Computed values

omega-Ta in P6/mmm, #191 by revTPSS -> cell volume per atom 18 A^3/atom [observed: Ta (P-421m): volume 18.44 Å³/atom (295 K, diffraction)]
ordered RuGa0.5Al0.5 in Fm-3m, #225 by DFT-LDA -> cell volume per atom 13 A^3/atom
CoMo3 in Immm, -0.5% uniaxial strain along [001] by SevenNet-l3i5 (machine-learned potential) -> cell volume per atom 15 A^3/atom
Zr-V-Ru compound ZrVRu2 in P4/mmm, #123 by r2SCAN meta-GGA -> cell volume per atom 15 A^3/atom